{"formula": "Sr3PdAs4", "sg": "Immm", "case": "+1.2% biaxial strain in the (001) plane", "xc": "MACE-MPA-0 (machine-learned potential)", "elastic strain energy [meV per atom]": 1.707, "half-trace of the in-plane stress tensor (compression negative) [GPa]": 0.819}
{"formula": "Pd2CuSn2", "sg": "P-3m1, #164", "xc": "BEEF-vdW", "volume [Å³/atom]": 19.6}
{"formula": "ordered Hg0.5Zn0.5Se0.5S0.5", "sg": "Cc, #9", "case": "+2.4% strain along the [010] axis, no transverse cell relaxation", "xc": "TASK", "computed bandgap energy [eV]": 1.31}
{"formula": "B5P3AsSb", "sg": "R3m", "xc": "DFT-r2SCAN", "E_f [eV atom⁻¹]": -0.14}
{"formula": "kesterite CuAgZnSnS4", "xc": "DFT-HSE06", "computed lowest direct bandgap [eV]": 1.217, "measured": "CuAgZnSnS4 (I-4): band gap 1.57 eV (film, reflectance)"}
{"formula": "ordered MgS0.5Te0.5", "sg": "P3m1, #156", "case": "-2% uniaxial deformation along [0001]", "xc": "vdW-DF3-opt2", "elastic strain energy [meV per atom]": 1.736, "uniaxial stress (tension positive) [GPa]": -0.968}
{"formula": "NaBeAs", "sg": "P63/mmc, #194", "xc": "DFT-PBEsol", "lowest optical-branch frequency at the BZ center (negative for an imaginary mode) [cm⁻¹]": 67.01}
{"formula": "Sn2PtSe6", "sg": "P-31m", "xc": "r2SCAN+rVV10", "a-axis length [angstrom]": 6.539, "unit-cell parameter c [angstrom]": 6.121, "ρ [g cm⁻³]": 6.640, "mean distance to the closest neighbouring atom [angstrom]": 2.559, "shortest bond length from Pt to its first coordination sphere [angstrom]": 2.517, "longest center-to-vertex distance in the Pt coordination polyhedron [angstrom]": 2.517}
{"formula": "NbZr2CN2", "sg": "Imm2, #44", "case": "in the HfZr2CN2 lattice", "xc": "TM", "computed bandgap energy [eV]": 0.00}
{"formula": "ZrAl3-type Pd3In", "sg": "I4/mmm", "case": "-1% uniaxial strain along [001]", "xc": "DFT-HSE06", "volume [Å³/atom]": 16.0}
{"formula": "LiTiPdGa", "sg": "F-43m, #216", "xc": "AM05", "volume [Å³/atom]": 13.9}
{"formula": "PdAuZn", "sg": "Cm, #8", "xc": "DFT-PBEsol", "E_f [eV atom⁻¹]": -0.37}
{"formula": "Mg3Au2In", "sg": "P4/mmm, #123", "xc": "DFT-HSE06", "lowest optical-branch frequency at the BZ center (negative for an imaginary mode) [cm⁻¹]": 50.65}
{"formula": "cubic sodium tetraselenophosphate", "xc": "PBEsol+D3(BJ)", "computed lowest direct bandgap [eV]": 1.187}
{"formula": "Rh7Ga", "sg": "Fm-3m, #225", "xc": "PET-OMat-S (machine-learned potential)", "longitudinal sound velocity v_l (polycrystalline) [km s⁻¹]": 5.752, "polycrystalline transverse sound velocity [km s⁻¹]": 3.191, "Θ_D (elastic) [K]": 438.5}
{"formula": "ordered TaNbGe0.5Si0.5", "sg": "P4mm, #99", "xc": "PET-OMat-S (machine-learned potential)", "incompressibility [GPa]": 184}